## PbSnO3 (space group R-3, rhombohedral), aluminum substitutional on tin, substitution level 1/8
HSE06 results
calculated largest energy gap near the Fermi level: 4.060 eV
calculated energy gap between occupied and unoccupied states: 0.000 eV
measured: undoped PbSnO3 (Fd-3m): band gap 2.8 eV (powder, UV-vis diffuse reflectance)

## Mg2Zn3S4Se (space group Cm, monoclinic), neutral sulfur vacancy defect (site 2 of 4), cell size N_atoms = 30
r²SCAN results
calculated largest energy gap near the Fermi level: 2.624 eV
calculated energy gap between occupied and unoccupied states: 2.624 eV

## Lu2Si2O7 (space group P2_1/c, monoclinic), neutral silicon vacancy defect, cell size N_atoms = 44
DD-r2SCANH results
remark: doubtful
calculated largest energy gap near the Fermi level: 5.046 eV
measured: undoped Lu2Si2O7 (C2/m): optical gap 7.15 eV (10 K, exciton peak in synchrotron VUV luminescence excitation)

## Hg3ZnS4 (space group P-43m, cubic), neutral zinc vacancy defect, cell size N_atoms = 32
HSE06 results
calculated largest energy gap near the Fermi level: 1.154 eV
calculated energy gap between occupied and unoccupied states: 0.000 eV

## Ca3GeS4 (space group Pmm2, orthorhombic), phosphorus substitutional on sulfur (next to 2 Ca and 4 Ge), substitution level 1/16
PBEsol results
calculated largest energy gap near the Fermi level: 1.094 eV
calculated energy gap between occupied and unoccupied states: 0.000 eV

## beta-PtO2 (space group Pnnm), Ge substituting for Pt, 1 in 8
HSE06 results
calculated largest energy gap near the Fermi level: 1.889 eV
calculated energy gap between occupied and unoccupied states: 1.889 eV
measured: PtO2 (P-3m1): band gap 1.3 eV (film, optical)

## HfTiSSe3, neutral sulfur vacancy defect in a sheet, cell size N_atoms = 36
r²SCAN results
calculated largest energy gap near the Fermi level: 0.749 eV
calculated energy gap between occupied and unoccupied states: 0.000 eV

## Cu2CdSnTe4 (space group I-42m, tetragonal)
HISS results
remark: doubtful
calculated largest energy gap near the Fermi level: 0.974 eV

## Ga3Al4P6As (space group Cm, monoclinic), neutral phosphorus antisite on the gallium site (site 2 of 3), cell size N_atoms = 28
r²SCAN results
calculated largest energy gap near the Fermi level: 0.952 eV
calculated energy gap between occupied and unoccupied states: 0.104 eV

## BaSrAl4O8 (space group P-31m, trigonal), neutral interstitial copper atom, cell size N_atoms = 42
r2SCAN+D3(BJ)-ATM results
calculated largest energy gap near the Fermi level: 3.254 eV
calculated energy gap between occupied and unoccupied states: 0.000 eV

## W2Mo2S5Se3 (space group Cm, monoclinic), vanadium substitutional on molybdenum (next to 3 S and 3 Se), substitution level 1/4
B3LYP results
calculated largest energy gap near the Fermi level: 0.614 eV
calculated energy gap between occupied and unoccupied states: 0.000 eV

## GaBPAs (space group R3m, rhombohedral), at a (0001) biaxial strain of -1.2%, indices referred to the ordered structure's axes
HSE06 results
calculated largest energy gap near the Fermi level: 1.260 eV
calculated energy gap between occupied and unoccupied states: 1.260 eV